Computed values

Q: What does r2SCAN+U+rVV10 give for VReBr2Cl4 (C2)?
A: The net spin moment is 0.00 μB per atom.

Q: What does r²SCAN give for Hf5Sn2Te3S9 (Cm)?
A: The net spin moment is 0.00 μB per atom.

Q: What does r2SCAN+rVV10 give for Li2CN2 (Pnnm)?
A: The net spin moment is 0.00 μB per atom.

Task: estimate the r²SCAN result for tetragonal BeHfF6 (I-4, tetragonal).
Answer: net spin moment 0.00 μB per atom

Q: What does r²SCAN give for Li8Sb2S7 (P2)?
A: The net spin moment is 0.00 μB per atom.

Q: What does r²SCAN give for cubic ScB (scandium monoboride) (Pm-3m, cubic)?
A: The net spin moment is 0.00 μB per atom.

Task: estimate the r²SCAN result for triclinic Na2CuCoF6 (P-1, triclinic).
Answer: net spin moment 0.00 μB per atom

Experimentally, EuAuSb (P63/mmc) has a saturation moment per atom of 2.28 μB (single crystal, in a saturating field, along c, Isothermal magnetization at 2 K).
Task: estimate the r²SCAN result for hexagonal EuAuSb (P6_3/mmc, hexagonal).
Answer: net spin moment 2.33 μB per atom

Task: estimate the r2SCAN+rVV10 result for tetragonal Ba2OTe (I4/mcm, tetragonal).
Answer: net spin moment 0.00 μB per atom

Task: estimate the r²SCAN result for orthorhombic Ti2N2IBr (Pmmn, orthorhombic).
Answer: net spin moment 0.00 μB per atom

Q: What does GGA-PBE give for tetragonal BaTeS2 (P-42_1m, tetragonal)?
A: The net spin moment is 0.00 μB per atom.

Task: estimate the r2SCAN+rVV10 result for cubic perovskite caesium tantalate.
Answer: net spin moment 0.00 μB per atom

Q: What does r2SCAN+rVV10 give for monoclinic HfZrBr4 (Pm, monoclinic)?
A: The net spin moment is 0.00 μB per atom.

Task: estimate the GGA-PBEsol result for ThNiAl2 (Pmma).
Answer: net spin moment 0.00 μB per atom

Q: What does r²SCAN give for tetragonal LuZnSn2 (P4/nmm, tetragonal)?
A: The net spin moment is 0.00 μB per atom.

Task: estimate the r²SCAN result for RbPd2O4 (P2/m).
Answer: net spin moment 0.00 μB per atom